DFT results

[DFT-r2SCAN] C₂HfNb in P-6m2, #187, (11-20) surface plane, 4.8 Å thin film: computed band gap = 0.00 eV
[DFT-PBEsol] CdIn in P4/nmm, #129, (110) surface plane, 4.5 Å thin film: computed band gap = 0.00 eV
[r²SCAN+D3(BJ)] CdMgO₃Zn in Cm, #8, (010) surface plane, 10.0 Å thin film: computed band gap = 1.70 eV
[r²SCAN+D3(BJ)-ATM] ordered Ge₀.₅Si₀.₅O₂ in P2, #3: computed band gap = 5.11 eV
[optB88-vdW] ordered CoGe₀.₅Si₀.₅ in P2₁, #4, (001) surface plane, 9.0 Å thin film: computed band gap = 0.00 eV
[DFT (LDA)] indium monosulfide in R3m, #160, sheet, 4 monolayers: computed band gap = 0.81 eV; vs expt.: bulk InS (β, orthorhombic, Pnnm): band gap = 2.07 eV (indirect)
[HSE06@PBE] MoSeS in Pm, sheet, 1 layer: computed band gap = 2.13 eV; vs expt.: MoSeS (P3m1): band gap = 1.96 eV (film, 1 layer, 13 K, scanning tunnelling spectroscopy)
[HSE06@PBE] Zn8SeS6O in F-43m: computed band gap = 1.70 eV
[PBEsol+D3(BJ)] GaSe in P-6m2, sheet, 4 layers: computed band gap = 1.05 eV; vs expt.: GaSe (single tetralayer (Se-Ga-Ga-Se), P-6m2): optical gap = 3.3 eV (monolayer, cathodoluminescence)
[HSE06@PBE] Y2HfGeO7 in Cm, (010) surface, 13.9 Å film: computed band gap = 5.31 eV
[SCAN] bismuth oxysulfide in I4/mmm, #139, (100) surface plane, 7.6 Å thin film: computed band gap = 1.82 eV
[HSEsol] arsenic(III) selenide in P2₁/c, #14: computed band gap = 1.52 eV; vs expt.: band gap = 2.1 eV (crystalline)
[DFT (LDA)] Ru₂TaTi in Pmma, #51, (100) surface plane, 8.8 Å thin film: computed band gap = 0.00 eV
[PBE+D3] cesium hexaiodostannate(IV) in Fm-3m, #225, (111) surface plane, 6.7 Å thin film: computed band gap = 0.52 eV
[DFT-PBE] Al₆Co₂CuIr₃ in P-3m1, #164, (10-10) surface plane, 3.6 Å thin film: computed band gap = 0.00 eV
[HSE06@PBE] ordered Hf₀.₅Zr₀.₅Se₂ in C2/m, #12, sheet, 2 monolayers: computed band gap = 1.10 eV
[DFT-PBE] IrPtSi₂ in Pmn2₁, #31, (100) surface plane, 5.3 Å thin film: computed band gap = 0.00 eV
[DFT-PBEsol] boron nitride in P-6m2, #187, sheet, layer count 1: computed band gap = 4.62 eV; vs expt.: BN (P-6m2): optical gap = 5.83 eV (film, 1 layer, UV-vis absorption)
[r²SCAN+rVV10] AgAu₂ in P-3m1, #164: computed band gap = 0.00 eV
[HSE06@PBE] alpha-cristobalite silicon dioxide in P4₁2₁2, #92, (001) surface plane, 8.9 Å thin film: computed band gap = 5.48 eV; vs expt.: bulk SiO2 (amorphous, fused silica): band gap = 9.0 eV (298 K)
[DFT-HSE06] ordered Hf₀.₅Ti₀.₅O₂ in I4₁md, #109: computed band gap = 3.91 eV; vs expt.: Hf0.5Ti0.5O2 (orthorhombic, Pbcn): optical gap = 3.42 eV (film, annealed, indirect allowed transition, XPS Hf:Ti 0.38:0.62, optical absorption)
[HSE06@PBE] HgMgSe2 in P3m1: computed band gap = 1.09 eV
[WC] Ge₂Si₉Sn in Cm, #8: computed band gap = 0.31 eV
[DFT-PBE] PdSiW in Pnma, #62, (001) surface plane, 7.5 Å thin film: computed band gap = 0.00 eV
[GFN1-xTB (tight binding)] 3R-MoS2 in R3m (remark: doubtful: it relaxed to a cell whose proportions differ from the given one's by over 8%): computed band gap = 1.05 eV
[r²SCAN+rVV10] PbBr2 in Pnma, sheet, 3 layers: computed band gap = 2.97 eV
[DFT-PBE] tetragonal zirconium oxysulfide in P4/nmm, #129: computed band gap = 0.79 eV
[optB88-vdW] PtSSe, sheet: computed band gap = 1.50 eV
[DFT-PBEsol] ordered Si₀.₃₇₅Ge₀.₆₂₅ in P-43m, #215: computed band gap = 0.30 eV
[DFT-PBEsol] ordered Cd₀.₅Mg₀.₅Al₀.₅Ga₁.₅O₄ in R3m, #160: computed band gap = 2.53 eV
[r²SCAN0] HfSi2N4 in Pm: computed band gap = 4.58 eV
[HSE06@PBE] chalcopyrite In₀.₅Ga₀.₅P, (110) surface plane, 4.0 Å thin film: computed band gap = 2.50 eV; vs expt.: bulk In0.5Ga0.5P (alloy, F-43m): band gap = 1.9 eV (298 K, direct, random alloy (disordered Ga/In))